Simulation summary

[PBEsol] V2Ta Laves phase [Fd-3m], under 6 GPa: density of states within about 0.2 eV of the Fermi energy = 1.259 states/eV per atom, intraband plasma frequency ωp (isotropic average) = 3.578 eV, bulk resistivity × MFP, directional mean = 8.607 10⁻¹⁶ Ω m²
[LDA] MoGeSi [I4mm]: density of states within about 0.2 eV of the Fermi energy = 0.131 states/eV per atom, intraband plasma frequency ωp (isotropic average) = 2.331 eV, bare in-plane plasma frequency ωp,ab = 2.162 eV, Drude plasma frequency for light polarized along c = 2.635 eV, bulk resistivity × MFP, directional mean = 52.23 10⁻¹⁶ Ω m², ab-plane ρ × λ = 59.43 10⁻¹⁶ Ω m²
[PBEsol] TaW2 [P-3m1]: density of states within about 0.2 eV of the Fermi energy = 0.425 states/eV per atom, intraband plasma frequency ωp (isotropic average) = 7.401 eV, bare in-plane plasma frequency ωp,ab = 7.375 eV, Drude plasma frequency for light polarized along c = 7.451 eV, bulk resistivity × MFP, directional mean = 8.588 10⁻¹⁶ Ω m², ab-plane ρ × λ = 8.688 10⁻¹⁶ Ω m²
[r2SCAN] rock-salt titanium(IV) carbide: density of states within about 0.2 eV of the Fermi energy = 0.129 states/eV per atom
[LDA] body-centered tetragonal indium metal, under biaxial strain of +1% in the (001) plane: density of states within about 0.2 eV of the Fermi energy = 0.451 states/eV per atom, mean Fermi velocity ⟨vF⟩ = 14.82 10⁵ m/s, intraband plasma frequency ωp (isotropic average) = 10.45 eV, bare in-plane plasma frequency ωp,ab = 10.55 eV, Drude plasma frequency for light polarized along c = 10.23 eV, bulk resistivity × MFP, directional mean = 7.188 10⁻¹⁶ Ω m²; vs experimental value: unstrained In (I4/mmm): plasma energy = 10.9 eV (unrestricted Drude plus two-Lorentz fit)
[r2SCAN] Ag2Sc [I4/mmm]: density of states within about 0.2 eV of the Fermi energy = 0.357 states/eV per atom, mean Fermi velocity ⟨vF⟩ = 5.629 10⁵ m/s
[LDA] rock-salt zirconium monoboride: density of states within about 0.2 eV of the Fermi energy = 0.570 states/eV per atom, mean Fermi velocity ⟨vF⟩ = 6.502 10⁵ m/s
[PBE] In2SnNi3 [P-6m2]: density of states within about 0.2 eV of the Fermi energy = 0.511 states/eV per atom
[PW91] NbCo2Al [P4/mmm]: density of states within about 0.2 eV of the Fermi energy = 0.713 states/eV per atom, mean Fermi velocity ⟨vF⟩ = 3.891 10⁵ m/s
[BLYP] rock-salt ZrC [Fm-3m], +2.25% biaxial strain in the (001) plane, other dimensions held: density of states within about 0.2 eV of the Fermi energy = 0.154 states/eV per atom, mean Fermi velocity ⟨vF⟩ = 5.477 10⁵ m/s, intraband plasma frequency ωp (isotropic average) = 2.977 eV, bare in-plane plasma frequency ωp,ab = 2.997 eV, Drude plasma frequency for light polarized along c = 2.937 eV, bulk resistivity × MFP, directional mean = 34.51 10⁻¹⁶ Ω m²
[PBEsol] iridium (Ir): density of states within about 0.2 eV of the Fermi energy = 0.894 states/eV per atom, mean Fermi velocity ⟨vF⟩ = 8.023 10⁵ m/s, VRH shear modulus G = 244.5 GPa, polycrystalline Young's modulus (Hill) = 606.3 GPa, c11 = 648.3 GPa, c12 = 258.1 GPa; vs experimental value: shear modulus = 209.7 GPa, Young's modulus = 530 GPa (fcc, 298 K, annealed), C11 = 580 GPa (single crystal, 300 K), C12 = 249 GPa (fcc)
[PBEsol] In2NP [R3m]: density of states within about 0.2 eV of the Fermi energy = 0.128 states/eV per atom, VRH shear modulus G = 31.16 GPa, polycrystalline Young's modulus (Hill) = 83.45 GPa, c11 = 130.3 GPa, c12 = 62.77 GPa, c13 = 55.78 GPa
[LDA] beta-cobalt monoaluminide: density of states within about 0.2 eV of the Fermi energy = 0.413 states/eV per atom
[PBE] TiHf2C3 [P-3m1]: density of states within about 0.2 eV of the Fermi energy = 0.139 states/eV per atom
[r2SCAN] MoNbTaP3 [P3m1]: density of states within about 0.2 eV of the Fermi energy = 0.383 states/eV per atom, VRH shear modulus G = 133.1 GPa, polycrystalline Young's modulus (Hill) = 329.2 GPa, c11 = 315.5 GPa, c12 = 110.4 GPa, c13 = 157.2 GPa
[PBEsol] Sc2BSi2 [I4/mmm]: density of states within about 0.2 eV of the Fermi energy = 0.589 states/eV per atom
[r2SCAN] hcp rhenium, under 7.5 GPa: density of states within about 0.2 eV of the Fermi energy = 0.729 states/eV per atom, intraband plasma frequency ωp (isotropic average) = 7.833 eV, bare in-plane plasma frequency ωp,ab = 7.179 eV, Drude plasma frequency for light polarized along c = 9.000 eV, bulk resistivity × MFP, directional mean = 5.962 10⁻¹⁶ Ω m², ab-plane ρ × λ = 7.082 10⁻¹⁶ Ω m²
[r2SCAN] α-titanium: density of states within about 0.2 eV of the Fermi energy = 0.899 states/eV per atom, mean Fermi velocity ⟨vF⟩ = 2.970 10⁵ m/s
[LDA] SnNaSi [P4/nmm], lattice fixed to that of NaAlSi: density of states within about 0.2 eV of the Fermi energy = 0.408 states/eV per atom
[MS2] TaNaAs2 [R-3m]: density of states within about 0.2 eV of the Fermi energy = 0.346 states/eV per atom, mean Fermi velocity ⟨vF⟩ = 5.190 10⁵ m/s
[WC] WTaN2 [Imm2]: density of states within about 0.2 eV of the Fermi energy = 0.338 states/eV per atom, mean Fermi velocity ⟨vF⟩ = 5.598 10⁵ m/s
[r²SCAN+SOC] MoWHfC2 [R3m], lattice fixed to that of TiWMoC2: density of states within about 0.2 eV of the Fermi energy = 0.595 states/eV per atom
[PBEsol] hafnium trialuminide (HfAl3) [Pm-3m], lattice fixed to that of HfIr3: density of states within about 0.2 eV of the Fermi energy = 0.413 states/eV per atom
[PBEsol] PtCoNiAl3 [P4mm]: density of states within about 0.2 eV of the Fermi energy = 0.489 states/eV per atom, VRH shear modulus G = 75.21 GPa, polycrystalline Young's modulus (Hill) = 199.4 GPa, c11 = 262.7 GPa, c12 = 138.1 GPa, c13 = 171.5 GPa